DFT results

crystal; space group; system; functional; remark; result; experiment
ordered In₀.₂₅Al₀.₇₅As₀.₁₂₅Sb₀.₈₇₅; P3m1; Pb-on-In substitution (Pb_In) (next to 3 As and 1 Sb), 1-in-6 replacement; r2SCAN meta-GGA; -; "a-axis lattice constant 4.395 Å; lattice parameter c 28.93 Å; doped-site bond distance d_avg, averaged over the 4 nearest neighbours 2.878 Å; volumetric strain based on volume per atom 0.850 %"; -
Co1 Ir3; -; thin film exposing the (100) face, ca. 8 Å thick; DFT (PBEsol); -; "a-axis lattice constant 3.745 Å; unit cell dimension b 7.513 Å; average nearest-neighbour interatomic distance 2.562 Å; thickness excluding van der Waals radii 5.505 Å"; -
Au1 Rh3 Zn4; Pmmm; Ag-on-Au substitution (Ag_Au), 1-in-4 replacement; r2SCAN meta-GGA; -; "a-axis lattice constant 3.101 Å; unit cell dimension b 4.212 Å; lattice parameter c 8.426 Å; doped-site bond distance d_avg, averaged over the 14 nearest neighbours 2.802 Å; volumetric strain based on volume per atom -0.091 %"; -
S2 Te2 Y3; C2/m; -; r2SCAN meta-GGA; -; "a-axis lattice constant 13.34 Å; unit cell dimension b 4.034 Å; lattice parameter c 7.370 Å; calculated density 4.958 g cm⁻³; average nearest-neighbour interatomic distance 2.854 Å; angle between the a and c axes of the conventional cell 98.07 °"; -
Ge3 La2 Pt1; Pmm2; Sr-on-La substitution (Sr_La) (next to 8 Ge and 4 Pt), 1-in-8 replacement; r2SCAN meta-GGA; -; "a-axis lattice constant 4.336 Å; unit cell dimension b 4.421 Å; lattice parameter c 7.332 Å; doped-site bond distance d_avg, averaged over the 12 nearest neighbours 3.330 Å; volumetric strain based on volume per atom 0.532 %"; -
Ga6 S3 Se2 Te1; P3m1; Cd-on-Ga substitution (Cd_Ga) (site 3 of 6), 1-in-18 replacement; r²SCAN+D3(BJ); -; "a-axis lattice constant 3.748 Å; lattice parameter c 23.58 Å; doped-site bond distance d_avg, averaged over the 4 nearest neighbours 2.547 Å; volumetric strain based on volume per atom 0.151 %"; -
Y3Ag3Si2Ge; P31m; Sb substituting for Si, 1 in 6; r2SCAN meta-GGA; -; "a-axis lattice constant 7.101 Å; lattice parameter c 4.253 Å; doped-site bond distance d_avg, averaged over the 9 nearest neighbours 3.007 Å; volumetric strain based on volume per atom 1.870 %"; -
ordered Hf₁.₅Zr₀.₅Rh; P4/mmm; -; r2SCAN meta-GGA; -; "a-axis lattice constant 3.281 Å; lattice parameter c 10.54 Å"; -
MgGa2SiN4; I-42m; Ge substituting for Ga, 1 in 10; r2SCAN meta-GGA; -; "a-axis lattice constant 4.553 Å; lattice parameter c 8.521 Å; doped-site bond distance d_avg, averaged over the 4 nearest neighbours 1.912 Å; volumetric strain based on volume per atom 0.861 %"; -
skutterudite BaRu₄Sb₁₂; -; Pt-on-Ru substitution (Pt_Ru), 1-in-8 replacement; DFT (PBEsol); -; "a-axis lattice constant 9.316 Å; doped-site bond distance d_avg, averaged over the 6 nearest neighbours 2.685 Å; volumetric strain based on volume per atom 0.355 %"; -
Ba1 Hg1 S4 Sn1; Ama2; Bi-on-Sn substitution (Bi_Sn), 1-in-4 replacement; r2SCAN meta-GGA; -; "a-axis lattice constant 10.99 Å; unit cell dimension b 10.96 Å; lattice parameter c 6.722 Å; doped-site bond distance d_avg, averaged over the 4 nearest neighbours 2.590 Å; volumetric strain based on volume per atom 0.949 %"; -
BaBi4O6Br2; I4/mmm; -; r²SCAN+D3(BJ); -; "a-axis lattice constant 3.965 Å; lattice parameter c 32.47 Å"; -
Ni13 Ti3; P6̄m2; vanadium-on-Ti substitution (site 1 of 2), 16.7% V doping; DFT (PBEsol); -; "a-axis lattice constant 4.993 Å; lattice parameter c 8.139 Å; doped-site bond distance d_avg, averaged over the 12 nearest neighbours 2.486 Å; volumetric strain based on volume per atom -0.676 %"; -
Au1 Ti4 Zn1; P4/mmm; Nb-on-Ti substitution (Nb_Ti) (next to 8 Ti and 4 Zn), 1-in-16 replacement; r2SCAN meta-GGA; -; "a-axis lattice constant 3.055 Å; lattice parameter c 10.63 Å; doped-site bond distance d_avg, averaged over the 12 nearest neighbours 2.902 Å; volumetric strain based on volume per atom 0.248 %"; -
V13 W3; Amm2; -; r2SCAN meta-GGA; -; "a-axis lattice constant 6.056 Å; unit cell dimension b 8.443 Å; lattice parameter c 8.616 Å"; -
Bi1 Sc2 Se1; R3̄m; In-on-Sc substitution (In_Sc), 1-in-14 replacement; r2SCAN meta-GGA; -; "a-axis lattice constant 4.094 Å; lattice parameter c 20.01 Å; doped-site bond distance d_avg, averaged over the 6 nearest neighbours 3.064 Å; volumetric strain based on volume per atom 2.786 %"; -
P5 Sc1 Y4; I4/m; -; r2SCAN meta-GGA; -; "a-axis lattice constant 8.873 Å; lattice parameter c 5.625 Å"; -
As1 P2 Pd3 Sr2; Immm; -; r2SCAN meta-GGA; -; "a-axis lattice constant 4.238 Å; unit cell dimension b 4.289 Å; lattice parameter c 34.79 Å"; -
polonium monosulfide; P1; -; DFT (PBEsol); -; "a-axis lattice constant 4.043 Å; unit cell dimension b 4.279 Å; lattice parameter c 10.79 Å"; -
La6SbBi5; C2/m; -; DFT (PBEsol); -; "a-axis lattice constant 8.007 Å; unit cell dimension b 13.86 Å; lattice parameter c 8.006 Å; calculated density 7.928 g cm⁻³; average nearest-neighbour interatomic distance 3.253 Å; angle between the a and c axes of the conventional cell 109.4 °"; -
stannite Cu₂HgSnSe₄; I4̄2m; Nb-on-Sn substitution (Nb_Sn), 1-in-4 replacement; r2SCAN meta-GGA; -; "a-axis lattice constant 5.872 Å; lattice parameter c 11.39 Å; doped-site bond distance d_avg, averaged over the 4 nearest neighbours 2.461 Å; volumetric strain based on volume per atom -0.576 %"; -
Al1 Pd1 Pt1; Pnma; Si-on-Al substitution (Si_Al), 1-in-8 replacement; r2SCAN meta-GGA; -; "a-axis lattice constant 5.415 Å; unit cell dimension b 4.065 Å; lattice parameter c 7.860 Å; doped-site bond distance d_avg, averaged over the 10 nearest neighbours 2.636 Å; volumetric strain based on volume per atom -0.252 %"; -
O4 Ru1 Y1; P2₁/c; -; r2SCAN meta-GGA; -; "a-axis lattice constant 7.472 Å; unit cell dimension b 5.240 Å; lattice parameter c 7.348 Å; calculated density 5.946 g cm⁻³; average nearest-neighbour interatomic distance 1.969 Å; angle between the a and c axes of the conventional cell 99.52 °"; -
Au5 Hf1; Cmmm; -; r2SCAN meta-GGA; -; "a-axis lattice constant 4.396 Å; unit cell dimension b 12.09 Å; lattice parameter c 4.076 Å; calculated density 17.84 g cm⁻³; average nearest-neighbour interatomic distance 2.839 Å; smallest interatomic separation 2.834 Å"; -
SrZn3Ga; I4mm; Al substituting for Ga, 1 in 5; r2SCAN meta-GGA; -; "a-axis lattice constant 4.338 Å; lattice parameter c 10.71 Å; doped-site bond distance d_avg, averaged over the 5 nearest neighbours 2.594 Å; volumetric strain based on volume per atom 0.473 %"; -
Al1 Au1 Ca1 Sr1; Amm2; -; r2SCAN meta-GGA; -; "a-axis lattice constant 4.536 Å; unit cell dimension b 4.447 Å; lattice parameter c 11.61 Å; calculated density 4.985 g cm⁻³; average nearest-neighbour interatomic distance 2.902 Å; smallest interatomic separation 2.598 Å"; -
B2 ScPd; -; -; r2SCAN meta-GGA; -; a-axis lattice constant 3.292 Å; a = 3.283 Å (experimental lattice constant quoted from earlier work)
In1 Sb2 Se3; P3̄m1; -; r²SCAN+D3(BJ); -; "a-axis lattice constant 4.050 Å; lattice parameter c 23.12 Å"; -
Pd1 Y1 Zn4; F4̄3m; Hf-on-Y substitution (Hf_Y), 1-in-4 replacement; r2SCAN meta-GGA; doubtful: the cells may differ in a second way, such as a distortion that only some of them made, so their differences needn't come from the stated change; "a-axis lattice constant 7.275 Å; doped-site bond distance d_avg, averaged over the 16 nearest neighbours 2.942 Å; volumetric strain based on volume per atom -0.696 %"; -
H6 K2 O6 Sn1; R3̄; -; HSE06 hybrid DFT; -; "a-axis lattice constant 6.746 Å; lattice parameter c 12.24 Å"; a = 6.541, c = 12.813 Å (single crystal, single-crystal X-ray diffraction)
D03 WTa₃; Fm3̄m; -; r2SCAN meta-GGA; -; "a-axis lattice constant 6.534 Å; calculated density 17.30 g cm⁻³; average nearest-neighbour interatomic distance 2.829 Å; mean bond length at the Ta site for 8-fold coordination 2.829 Å"; -
O4 Ta1 Ti1; Cmm2; -; r2SCAN meta-GGA; -; "a-axis lattice constant 6.666 Å; unit cell dimension b 6.706 Å; lattice parameter c 9.084 Å"; -